{"formula": "MnBi₂Te₄", "sg": "P1̄, #2", "xc": "GGA-PBEsol", "remark": "not the ground state", "calculated E_gap (HOMO-LUMO) [eV]": 0.000, "calculated max. energy gap near EF [eV]": 0.339, "measured": "MnBi2Te4 (R-3m): band gap = 0.17 eV (single crystal, 30 K, infrared interband onset)"}
{"formula": "Pb8Cd4Sn4AsTe15", "sg": "Cm", "xc": "HSE", "calculated E_gap (HOMO-LUMO) [eV]": 0.000}
{"formula": "wurtzite-stannite Ag₂HgSnSe₄", "xc": "r²SCAN+D3(BJ)", "calculated E_gap (HOMO-LUMO) [eV]": 0.000}
{"formula": "zinc germanium nitride", "sg": "R3m, #160", "xc": "GGA-PBEsol", "calculated E_gap (HOMO-LUMO) [eV]": 0.000}